{"formula": "monoclinic GaAlO₃", "xc": "MACE-MPA-0+D3(BJ) (machine-learned potential)", "remark": "without LO-TO splitting", "highest Γ-point phonon frequency [cm^-1]": 778}
{"formula": "Rb2SrCaBr6", "sg": "P21/c", "xc": "DFT (PBE)", "average volume per atom [Å³/atom]": 38.3}
{"formula": "titanium dioxide-II", "sg": "#60", "case": "-0.5% [001] uniaxial strain", "xc": "Buckingham (force field)", "strain-induced change in total energy [meV atom⁻¹]": 0.211, "uniaxial stress (+ tensile, − compressive) [GPa]": -1.362}
{"formula": "CdSbScS₄", "sg": "#82", "xc": "DFT (PBEsol)", "average volume per atom [Å³/atom]": 26.5}
{"formula": "InGaO₃", "sg": "#148", "xc": "HSE06 hybrid DFT", "calculated energy band gap [eV]": 3.12, "observed": "InGaO3 (β-Ga2O3 type, C2/m): band gap 3.3 eV (approximate)"}
{"formula": "AlSi2TaO8", "sg": "I-4m2", "xc": "SevenNet-0 (machine-learned potential)", "average volume per atom [Å³/atom]": 10.0}
{"formula": "barium iron tantalate", "sg": "#123", "case": "sheared by +1.5% between the [001] and [110] axes", "xc": "DFT (PBE)", "magnetization M [μB per atom]": 0.41}
{"formula": "fcc cadmium", "xc": "DFT (PBE)", "DOS near E_F (about ±0.2 eV) [states/eV per atom]": 0.384, "elastic stiffness c11 [GPa]": 63.61, "elastic stiffness c12 [GPa]": 33.20, "elastic stiffness c44 [GPa]": -3.05}
{"formula": "K2Sn2CS", "sg": "P3m1", "xc": "PET-MAD-S 1.6 (machine-learned potential)", "G_VRH [GPa]": 18.35, "Young's modulus (Voigt–Reuss–Hill average) [GPa]": 46.46, "elastic stiffness c11 [GPa]": 80.30, "elastic stiffness c12 [GPa]": 17.20, "elastic stiffness c13 [GPa]": 11.06, "elastic stiffness c33 [GPa]": 62.05}
{"formula": "lutetium fluoride", "sg": "#164", "case": "pressurized to 8 GPa", "xc": "DFT (PBEsol)", "remark": "without LO-TO splitting", "highest Γ-point phonon frequency [cm^-1]": 503, "observed": "LuF3 (Pnma) at ambient pressure: highest zone-centre phonon 528 cm⁻¹ (295 K, polarized Raman)"}
{"formula": "hcp rhenium", "sg": "#194", "case": "(0001)-plane biaxial strain: -0.75%", "xc": "DFT (PBEsol)", "ε_⊥ (normal to the (0001) plane) [%]": 0.484}
{"formula": "CdSnPSb", "sg": "R3m", "xc": "RPBE", "formation enthalpy [eV/atom]": 0.09}
{"formula": "Mn₃S₄", "sg": "#227", "xc": "DFT (PBE)", "remark": "not the ground state", "average volume per atom [Å³/atom]": 18.6}
{"formula": "BaAl₂HfO₆", "sg": "#44", "xc": "RPBE", "hole effective mass (harmonic mean over directions) [m_0]": 1.270}
{"formula": "HfPtSe4", "sg": "P2/m", "xc": "PET-MAD-S 1.6 (machine-learned potential)", "remark": "doubtful: it includes the strain energy of another functional's geometry", "formation enthalpy [eV/atom]": -0.89}
{"formula": "YAl₂GaN₄", "sg": "#65", "case": "(010)-plane biaxial strain: +4.5%", "xc": "PBE0", "calculated energy band gap [eV]": 3.21}